formula, space group, system, functional, remark, result, lab value
thortveitite-type indium disilicate, -, "(110) face, 5.1 Å thick layer", PBE+D3(BJ), -, calculated VBM–CBM gap 1.87 eV, -
B2 GdAg, "Pm-3m, No. 221", -, LAK, -, density of states within about 0.4 eV of the Fermi energy 0.934 states/eV per atom; electron spin polarization in an energy window around E_F 22.97 %; largest local magnetic moment (spin contribution) 6.850 μ_B, -
zincblende silicon carbide, -, "(110) face, 7.7-Å-thick slab passivated with hydrogen", GGA-PBEsol, -, conduction band minimum below the vacuum level 3.02 eV, -
Si5C, "I-4m2, No. 119", "(100) face, 3.6-Å-thick slab passivated with hydrogen", r²SCAN, -, conduction band minimum below the vacuum level 3.32 eV, -
hcp Al, P63/mmc, "Bi substituting for Al, 1 in 48", r²SCAN, -, substitution energy E_sub 1.99 eV, -
PtPdGeSi, "Pmn21, No. 31", -, GGA-PBE, -, unit-cell parameter a 3.607 Å; b lattice parameter 5.740 Å; unit-cell parameter c 6.152 Å; theoretical density 10.49 g/cm3; mean nearest-neighbour distance 2.491 Å; shortest interatomic distance 2.439 Å, -
ilmenite-type MgSnO3, R-3, -, GGA-PBEsol, -, unit-cell parameter a 5.279 Å; unit-cell parameter c 14.10 Å, a = 5.234 Å (rhombohedral)
Au, Fm-3m, -, GGA-PBE, doubtful, density of states within about 0.4 eV of the Fermi energy 0.277 states/eV per atom, -
1T-Sc2CCl2, "P-3m1, No. 164", "2D sheet, layer number N = 1", LDA, -, VBM depth below vacuum 6.03 eV, -
PbCaTi2O6, "I-42m, No. 121", -, GGA-PBE, -, ΔH_f -2.71 eV per atom, -
Zr2SiGeO8, I-4, "neutral Zr vacancy (site 2 of 2), 24-atom cell, from the pure elements", LDA, doubtful: it includes the strain energy of another functional's geometry, energy of formation 17.58 eV, -
InGaAl10N6P6, "P1, No. 1", -, LDA, -, mean atomic volume 14.9 Å³/atom, -
CaAgAs, "P63/mmc, No. 194", -, GGA-PBEsol, -, mean atomic volume 21.7 Å³/atom, CaAgAs (P-62m): volume = 21.32 Å³/atom (diffraction)
Heusler Ni2MnSn, Fm-3m, "(110) surface, 8.4 Å film", GGA-PBE, doubtful: it includes the strain energy of another functional's geometry, surface energy per unit area 1.38 J/m^2, -
AlGa3As4, "Pm-3m, No. 221", -, SCAN, doubtful, density of states within about 0.4 eV of the Fermi energy 0.453 states/eV per atom, -
CoSO, "P3m1, No. 156", "2D sheet, 2 ML", PBE+D3(BJ), -, cleavage energy 0.72 J/m^2, -